DFT results

SrMg2CdH8 [P-3m1] was studied in PET-OMat-S (machine-learned potential), where its volume equals 12.4 Å³ per atom.

Within rSCAN, berlinite (AlPO4) [P3221] is found to have a volume of 12.9 Å³ per atom. Experimentally, it has a volume of 12.86 Å³/atom (diffraction).

Within DFT (r2SCAN), Cu2Cd2N [P4/mmm] is found to have a length of lattice vector a of 3.864 Å, a ρ of 7.738 g/cm^3, a mean nearest-neighbour (NN) spacing of 2.232 Å, a shortest Cu–neighbor distance in the first coordination shell of 1.932 Å and a distance from copper to the furthest atom in its first coordination sphere of 1.932 Å.

Within vdW-DF-cx, zinc blende MgSe is found to have a volume of 27.1 Å³ per atom.

Within SCAN, Ta4CBr [P4mm, #99] is found to have a D(E) averaged from about 0.2 eV below to about 0.2 eV above E_F of 0.718 states/eV per atom.

Within DFT (PBE), In2Hf4CN [P-3m1, #164] is found to have a calculated E_gap of 0.00 eV.

ordered SnS0.5SeTe0.5 [P3m1, #156] was studied in rSCAN, where its D(E) averaged from about 0.2 eV below to about 0.2 eV above E_F equals 0.448 states/eV per atom.

A two-dimensional crystal of ReMoS2Se2 (under an in-plane biaxial strain of +1.6%) was studied in DFT (PBE), where its WF equals 4.30 eV.

Si5GeN8 [Cc] (+1% biaxial strain in the (001) plane) was studied in HSE06@PBE, where its calculated direct gap E_g,dir equals 5.658 eV.

GaFeO3 [R-3] (-4.5% uniaxial strain along [1-100]) was studied in DFT (PBEsol), where its maximum local spin moment equals 3.837 μB, its strain energy equals 15.94 meV per atom and its applied uniaxial stress (σ > 0 for tension) equals -11.37 GPa. Experimentally, unstrained GaFeO3 (Pc2_1n, Pna21) has an ordered moment of 3.9 μB (for Fe, Fe1 site).

Within PBE+D3(BJ), ordered InSe0.25S0.75 [P1, #1] (biaxial ε_∥ = -0.75%, (001) plane) is found to have a m_e* of 0.25 m0.

Within DFT (PBE), PbTiO3 [Amm2] is found to have a ρ of 7.755 g/cm^3, a mean nearest-neighbour (NN) spacing of 1.985 Å, a length of lattice vector a of 3.909 Å, a b-axis lattice constant of 5.686 Å, a unit-cell parameter c of 5.839 Å and an average distance from the Ti site to its 6 nearest neighbors of 2.027 Å. Experimentally, PbTiO3 (macedonite, tetragonal perovskite, P4mm) has a density of 7.82 g/cm³.